Q: What does r²SCAN give for Mg3Rh3Ga (Cmmm, orthorhombic)?
A: The average volume per atom is 16.2 Å3/atom.

Task: estimate the r2SCAN+rVV10 result for Nb2PdTe6 (P-31m).
Answer: average volume per atom 27.8 Å3/atom

Task: estimate the r2SCAN+rVV10 result for BaMg2Si2O7 (Cmcm, orthorhombic).
Answer: average volume per atom 13.9 Å3/atom
As measured, BaMg2Si2O7 (C2/c) has a volume of 13.19 Å³/atom (diffraction).

Q: What does r²SCAN give for K3Au4 (Cmcm)?
A: The average volume per atom is 28.9 Å3/atom.

Q: What does r2SCAN+rVV10 give for Sc2Zr3O9 (C2/m, monoclinic)?
A: The average volume per atom is 13.5 Å3/atom.

Task: estimate the r2SCAN+rVV10 result for CuCrP2Te6 (C2).
Answer: average volume per atom 27.7 Å3/atom

Q: What does r2SCAN+rVV10 give for Rb3InAs2 (Ibam)?
A: The average volume per atom is 36.0 Å3/atom.

Task: estimate the r²SCAN result for Fe3Ni (Fm-3m, cubic).
Answer: average volume per atom 11.6 Å3/atom

Q: What does r²SCAN give for ThMgAu2 (Fm-3m, cubic)?
A: The average volume per atom is 22.4 Å3/atom.

Q: What does r²SCAN give for Ag6GeO4(SO4) (I41/amd)?
A: The average volume per atom is 13.9 Å3/atom.
As measured, it has a volume of 14.42 Å³/atom (diffraction).

Q: What does r²SCAN give for CaTa2Ru3 (P4/mmm, tetragonal)?
A: The average volume per atom is 17.2 Å3/atom.

Q: What does HSEsol give for PbMg24Zn7Te32 (P-43m, cubic)?
A: The average volume per atom is 32.3 Å3/atom.

Q: What does optB86b-vdW give for half-Heusler TiPtSn?
A: The average volume per atom is 19.8 Å3/atom.
In experiments on it, the volume is 19.48 Å³/atom (diffraction).

Q: What does r²SCAN give for InGaSiTeSe (P3m1)?
A: The average volume per atom is 28.8 Å3/atom.

Q: What does r2SCAN+rVV10 give for MgZr2 (R-3m, rhombohedral)?
A: The average volume per atom is 23.3 Å3/atom.

Task: estimate the GGA-PBEsol result for Sc5Ge4 (Pnma).
Answer: average volume per atom 19.1 Å3/atom

Q: What does r2SCAN+rVV10 give for Zr2Nb2Pt (I4/mmm, tetragonal)?
A: The average volume per atom is 18.8 Å3/atom.

Task: estimate the r²SCAN result for LaTiN2 (P4/nmm, tetragonal).
Answer: average volume per atom 14.4 Å3/atom

Task: estimate the r2SCAN+U result for Mg2VO3 (Immm, orthorhombic).
Answer: average volume per atom 9.6 Å3/atom

Q: What does r²SCAN give for SrAlSi5O2N7 (P1)?
A: The average volume per atom is 12.2 Å3/atom.

Task: estimate the r2SCAN+rVV10 result for Cs3OBr (P63/mmc).
Answer: average volume per atom 36.0 Å3/atom

Task: estimate the r²SCAN result for Nb2N (Pnma) (no spin).
Answer: average volume per atom 13.5 Å3/atom

Task: estimate the r²SCAN result for ScFeC2 (P4/nmm, tetragonal) (no spin).
Answer: average volume per atom 10.0 Å3/atom

Q: What does GGA-PBEsol give for Zr8CO3 (C2/m, monoclinic)?
A: The average volume per atom is 16.0 Å3/atom.